| formula | space group | case | measured | theory | remark | net spin moment [μ_B/atom] |
|---|---|---|---|---|---|---|
| monoclinic LaY2Co4Ga2 intermetallic | C2/m | - | - | GGA-PBEsol | - | 0.1 |
| tetragonal CoNiAl intermetallic | I4mm | - | - | LDA (VWN) | - | 0.2 |
| orthorhombic Ni7LiCu4 intermetallic | Pmm2 | - | - | GGA-PBEsol | - | 0.2 |
| β-cobalt | - | -3% uniaxial strain parallel to [001] | unstrained Co (fcc, Fm-3m): saturation moment per atom = 1.7 μB (approximate value) | GGA-PBEsol | - | 1.6 |
| FeB-type MnB | Pnma | +1.5% biaxial strain in the (010) plane, other dimensions held | unstrained MnB (Pnma): saturation moment per atom = 0.96 μB (extrapolated to 0 K) | SCAN | - | 1.1 |
| BaEuIrZn6 | P3m1 | - | - | GGA-PBEsol | - | 0.8 |
| CoPt3 | C2/m | spins up-up-down | Co0.25Pt0.75 (Pm-3m): saturation moment per atom = 0.7 μB | r²SCAN | - | 0.2 |
| rhombohedral lead chromium fluoride PbCrF6 | R-3m | at the lattice parameters of PbRhF6 | - | GGA-PBEsol | - | 0.2 |
| hexagonal chromium(II) oxide | P-62m | - | - | LAK | not the ground state | 1.8 |
| tetragonal MoCo2Pt intermetallic | I4/mmm | - | - | TASK | doubtful | 0.5 |
| tetragonal lithium titanium zirconium oxide LiTiZr2O6 | I4/m | at the lattice parameters of LiTiPb2O6 | - | v2-sregTM | - | 0.1 |
| cubic TmMg3 intermetallic | Pm-3m | - | - | GGA-PBEsol | - | 0.3 |
| Fe6BSi2 | P-62m | - | - | WC | - | 1.3 |
| trigonal copper rhodium fluoride CuRhF6 | P-31c | - | - | r²SCAN | - | 0.2 |
| MnRh2Al4 | P4/mmm | - | - | vdW-DF2 | - | 0.0 |
| rhombohedral potassium neodymium oxide KNdO2 | R-3m | +1.5% (10-10) biaxial strain, out-of-plane dimension fixed | - | GGA-PBEsol | - | 0.8 |
| cubic Fe2MnPd intermetallic | Fm-3m | under an applied pressure of 15 GPa | - | GGA-PBEsol | doubtful | 1.8 |
| tetragonal TiMnPtZn intermetallic | I-4m2 | - | - | OFR2 | - | 0.0 |
| rutile vanadium dioxide | - | - | - | BLYP | - | 0.3 |
| hexagonal manganese rhodium phosphide MnRhP | P-62m | - | saturation moment per atom = 1.067 μB (single crystal, 2 K, SQUID magnetometry) | LDA | - | 1.0 |
| tetragonal Mo2CoPt2CuAl2 | P-4m2 | at the lattice parameters of Ti2CoPt2CuAl2 | - | N12 | - | 0.2 |
| tetragonal Mn7Fe intermetallic | I4/mmm | - | - | r²SCAN | - | 0.0 |
| orthorhombic iron cobalt nickel germanide Fe2CoNiGe8 | Immm | biaxial ε∥ = +0.8%, (010) plane | - | GGA-PBEsol | - | 0.1 |
| tetragonal cobalt indium sulfide CoIn2S4 | I-4 | - | - | vdW-DF2 | - | 0.4 |
| UO2Br | Cmcm | +1.6% uniaxial strain along [100] | - | rVV10 | - | 0.2 |
| orthorhombic HMnOI | Cmc21 | - | - | r²SCAN | - | 0.0 |
| Ti4CoCu | P4/mmm | -1% biaxial strain in the (110) plane | - | r²SCAN | - | 0.1 |
| rhombohedral magnesium molybdenum indium oxide Mg2MoInO6 | R3 | biaxial ε∥ = -1%, (0001) plane | - | PBEsol+U | - | 0.1 |
| tetragonal holmium polonide | I4/mmm | - | - | GGA-PBEsol | - | 0.0 |
| MgV2O5 | Cmcm | -2.4% uniaxial strain along [001] | - | HSE | - | 0.2 |
| tetragonal Co3FePdNi3 intermetallic | P4mm | - | - | r²SCAN | - | 1.4 |
| rhombohedral barium manganese gallium oxide Ba2MnGa2O6 | R-3m | - | - | GGA-PBEsol | - | 0.3 |